Simulation summary

Task: estimate the OFR2 result for Ru₂Al₂Cu (P2/c) (superlattice with 2/2 periodicity).
Answer: electronic density of states near the Fermi level (within about 0.4 eV) 0.651 states/eV per atom

Q: What does PBEsol give for Nb6AlSb (F4132) (2 + 2 superlattice)?
A: The computed bandgap energy is 0.00 eV.

Task: estimate the HISS result for rock-salt NbC (Fm3̄m).
Answer: mean atomic volume 10.9 A^3/atom
When it is measured, the volume is 11.16 Å³/atom (diffraction).

Task: estimate the HISS result for Sn₃In₃Ni₄ (P2/c) (superlattice with 2/2 periodicity).
Answer: electronic density of states near the Fermi level (within about 0.4 eV) 0.262 states/eV per atom

Q: What does RPA@r2SCAN give for 1T-PtSe₂ (P3̄m1)?
A: The enthalpy of formation is -0.41 eV atom⁻¹.

Task: estimate the HISS result for Ag2ScAlO4 (P2/m) (3 + 3 superlattice).
Answer: mean atomic volume 12.3 A^3/atom

Q: What does HSE06 give for InSc₃Se₃S₃ (R3) (superlattice with 2/2 periodicity)?
A: The enthalpy of formation is -1.64 eV atom⁻¹.

Q: What does PBEsol give for SnSe₂ (I4̄2d) (remark: doubtful: it relaxed to a cell whose proportions differ from the given one's by over 8%)?
A: The effective mass of electrons is 0.15 m_e.
Experiment gives SnSe2 (trigonal, P-3m1) an electron mass of 2.9 m_e (density-of-states).

Q: What does r2SCAN give for InAuPd₃ (C2/c)?
A: The crystallographic density Dx is 12.86 g/cm³, the mean distance to the closest neighbouring atom is 2.792 Å, the length of lattice vector a is 4.808 Å, the lattice constant b is 14.54 Å, the unit cell dimension c is 4.815 Å and the β angle of the conventional unit cell is 104.5 °.

Task: estimate the HSE06 result for In₂Cd₂AuRh (P4/mmm) (superlattice with 2/2 periodicity).
Answer: computed bandgap energy 0.00 eV

Task: estimate the HSE06 result for PtAgB (P3̄m1) (superlattice with 4/4 periodicity).
Answer: electronic density of states near the Fermi level (within about 0.4 eV) 0.331 states/eV per atom

Task: estimate the TASK result for rhombohedral ScCuO₂.
Answer: median ħω of optical transitions 7.075 eV

Q: What does SCAN+rVV10 give for NiHgGa (P42/mmc)?
A: The spectral reflectance at 589 nm is 37.98 %, the optical constant n at 589 nm is 3.099, the extinction coefficient at 589 nm is 1.785, the optical constant n at 193 nm is 1.000 and the extinction coefficient at 193 nm is 1.883.

Q: What does WC give for CdZnY₆N₂ (P4/mmm) (superlattice with 1/1 periodicity) (remark: doubtful: it includes the strain energy of another functional's geometry)?
A: The enthalpy of formation is -0.89 eV atom⁻¹.

Task: estimate the r2SCAN+D3(BJ) result for a two-dimensional structure of NbSeTe (bilayer, 180° twist, Se above a hollow site) (remark: doubtful).
Answer: workfunction 5.18 eV

Q: What does r2SCAN+D3(BJ) give for a two-dimensional structure of LaFI₂ (bilayer, 180° twist, I on top of La)?
A: The ionization potential (IP) is 6.76 eV.

Q: What does r2SCAN give for Ga₂CdZnO₅ (R3m) (superlattice with 1/1 periodicity)?
A: The computed bandgap energy is 0.74 eV.

Q: What does HSE06@PBE give for a two-dimensional structure of ordered AgBr₀.₅I₀.₅ (bilayer, 180° twist, I above a hollow site)?
A: The computed bandgap energy is 2.27 eV.

Q: What does PBEsol give for Fe2PtPdGe2 (P4mm)?
A: The enthalpy of formation is -0.26 eV atom⁻¹.

Task: estimate the r2SCAN result for Al₆RuFeLa₂ (P4/mmm) (superlattice with 1/1 periodicity).
Answer: crystallographic density Dx 4.963 g/cm³, mean distance to the closest neighbouring atom 2.488 Å, length of lattice vector a 4.641 Å, unit cell dimension c 9.266 Å, average distance from Ru to its 6 nearest neighbors 2.342 Å and average distance from Fe to its 6 nearest neighbors 2.296 Å

Task: estimate the HSE06 result for Cr₂C (I4/mcm).
Answer: mean atomic volume 8.7 A^3/atom

Task: estimate the MACE-MPA-0 (machine-learned potential) result for delafossite AlAgO₂ (R3̄m).
Answer: enthalpy of formation -2.09 eV atom⁻¹

Task: estimate the HISS result for a two-dimensional structure of VSe₂H.
Answer: computed smallest valence-to-conduction band gap at the same k-point 2.925 eV

Task: estimate the LDA result for NbSeS (R3m) (superlattice with 1/1 periodicity).
Answer: mean atomic volume 19.2 A^3/atom

Q: What does WC give for IrFeTi₂ (Fm3̄m)?
A: The enthalpy of formation is -0.67 eV atom⁻¹.

Q: What does MACE-MPA-0 (machine-learned potential) give for GaAlAg₂O₄ (P6̄m2) (superlattice with 2/2 periodicity)?
A: The mean atomic volume is 12.0 A^3/atom.

Task: estimate the HSE06 result for HgBeSi₂As₄ (I4̄).
Answer: length of lattice vector a 5.579 Å, unit cell dimension c 10.93 Å, crystallographic density Dx 5.519 g/cm³, mean distance to the closest neighbouring atom 2.351 Å and average distance from Si to its 4 nearest neighbors 2.369 Å

Q: What does SevenNet-0 (machine-learned potential) give for Lu (P6₃/mmc)?
A: The mean atomic volume is 29.5 A^3/atom.
As measured, it has a volume of 29.69 Å³/atom (diffraction).

Task: estimate the QSGW result for ordered Si₀.₅Ge₀.₅O₂ (I4̄) (superlattice with 1/1 periodicity).
Answer: computed bandgap energy 9.77 eV

Task: estimate the r2SCAN+rVV10 result for TiSeHBr (R3m) (remark: doubtful: it includes the strain energy of another functional's geometry).
Answer: enthalpy of formation -1.11 eV atom⁻¹

Q: What does AM05 give for InMg₂SrO (P4/mmm) (remark: doubtful: it includes the strain energy of another functional's geometry)?
A: The enthalpy of formation is -1.04 eV atom⁻¹.

Q: What does r2SCAN give for Nb₃Hf₃Si₂ (R3̄) (superlattice with 2/2 periodicity)?
A: The electronic density of states near the Fermi level (within about 0.4 eV) is 0.932 states/eV per atom.